First-principles data

With GGA-PBEsol, we obtain for CuInGeSe4 [I-4] (biaxially strained by -1% in the (001) plane) a V/N of 25 Å3/atom.
With TPSS, we obtain for a sheet of GeSSe an electron affinity of 5.6 eV.
Calculations on BiSb3SeTe5 [Cm] (biaxially strained by -1.5% in the (100) plane) with SevenNet-0+D3(BJ) (machine-learned potential) yield a V/N of 31 Å3/atom.
With GGA-PBEsol, we obtain for a sheet of vanadium(IV) telluride (constrained to the MoTe2 lattice) a magnetization M of 0.3 μB/atom.
With r²SCAN, we obtain for β′-AgZn [Pm-3m] a V/N of 16 Å3/atom. When AgZn (Pm-3m) is measured, the volume is 15.72 Å³/atom (diffraction).
With r2SCAN+D3(BJ), we obtain for calomel (dimercury dichloride) a V/N of 27 Å3/atom. In experiments on it, the volume is 27.35 Å³/atom (diffraction).
With GGA-PBE, we obtain for Ca3MnAg5 [R-3] a magnetization M of 0.0 μB/atom.
Calculations on a sheet of ferric oxychloride with GGA-PBEsol (remark: not the ground state) yield a mean nearest-neighbour distance of 2.034 angstrom, a thickness d from the bottommost to the topmost atom of 5.081 angstrom, a lattice constant a of 3.212 angstrom, a b-axis lattice constant of 3.723 angstrom and a ⟨dNN⟩ (Fe site, 6-fold coordination) of 2.114 angstrom.
Calculations on IrPtSi2 [Pmc21] with PET-OMat-S (machine-learned potential) yield a softest optical mode frequency at q = 0 (negative if unstable) of 50.92 cm^-1.
With r2SCAN+D3(BJ)-ATM, we obtain for Cs2SnF6 [Fm-3m] a V/N of 21 Å3/atom.
With PET-OMAD-S (machine-learned potential), we obtain for ordered AlP0.8As0.2 [I-4] (biaxially strained by -1% in the (001) plane) a strain energy of 1.435 meV per atom and a mean in-plane stress σ∥ (positive = tensile) of -1.133 GPa.
With GGA-PBE, we obtain for ordered BaZr0.5Ti0.5O3 [Fm-3m] (under an applied pressure of 5 GPa) a static εr of 96.
Calculations on a sheet of TiSSe with LDA yield a WF of 5.7 eV.
Calculations on gallium(III) antimonide-I with LDA (remark: without LO-TO splitting) yield a top zone-centre optical mode of 229 cm^-1. In experiments on it, the highest zone-centre phonon is 226 cm⁻¹ (by Raman scattering, on a bulk sample).
Calculations on MgFeCr4O8 [Imm2] (uniaxially strained by +0.75% along [100]) with r²SCAN yield a magnetization M of 0.3 μB/atom.
Calculations on LaTi2NbO7 [Cmcm] with MACE-MPA-0 (machine-learned potential) (remark: without LO-TO splitting) yield a top zone-centre optical mode of 610 cm^-1.